Simulation summary

r²SCAN run on Zn6S5Te in Cm, +2% uniaxial strain along [010] finished: energy relative to the unstrained cell = 2.315 meV/atom, uniaxial stress, positive in tension = 1.754 GPa
GGA-PBEsol run on BeIn2SiN4 in I-42m finished: bulk modulus = 170 GPa
HSE run on tetragonal LaHgSbO in P4/nmm finished: lowest optical phonon at the zone centre (negative if imaginary) = 35.22 cm⁻¹
r2SCAN+SOC run on Ta4Ti2C3 in P3m1 finished: formation energy = -0.73 eV per atom
GGA-PBEsol run on triclinic CuInSiTe3Se in P1 finished: lowest optical phonon at the zone centre (negative if imaginary) = 54.34 cm⁻¹
revTPSS run on RhNiP in P4/nmm finished: density of states within about 0.2 eV of the Fermi level = 0.129 states/eV per atom
r2SCAN+D3(BJ)-ATM run on Hf2ZrTiS4Se4 in C2/m finished: formation energy = -1.64 eV per atom
PET-OMAD-S (machine-learned potential) run on tetragonal Li2AlGaSe4 in I-4 finished: shear modulus (Hill average) = 16.72 GPa, Young's modulus (Hill average) = 43.70 GPa, elastic constant C11 = 53.18 GPa, elastic constant C12 = 25.38 GPa, elastic constant C13 = 32.75 GPa, elastic constant C33 = 52.27 GPa
r2SCAN+D3(BJ) run on monoclinic Sc3AsS2Se4 in Cm, +2.25% uniaxial strain along [010] (remark: without LO-TO splitting) finished: highest zone-center phonon frequency = 323 cm⁻¹
OFR2 run on Pb5Se4Te in R-3m finished: theoretical band gap = 0.63 eV
WC run on orthorhombic platinum digermanide (PtGe2) in Pnnm finished: density of states within about 0.2 eV of the Fermi level = 0.380 states/eV per atom
r2SCAN+D3(BJ)-ATM run on trigonal lithium hexafluorozirconate finished: volume = 10.8 Å³ per atom [lab value: volume 11.09 Å³/atom (diffraction)]